Simulation summary

HSE06 gives chromium gallium boride (Cr2GaB) (space group P6_3/mmc, hexagonal) an incompressibility of 202 GPa. HSE06 predicts that wurtzite ZnTe (space group P63mc) (+2.25% shear strain between [1-100] and [11-20]) has a calculated band gap of 2.13 eV. In the lab, ZnTe (P63mc) shows a band gap of 2.3 eV (nanostructure, micro-photoluminescence of single nanowires at room temperature).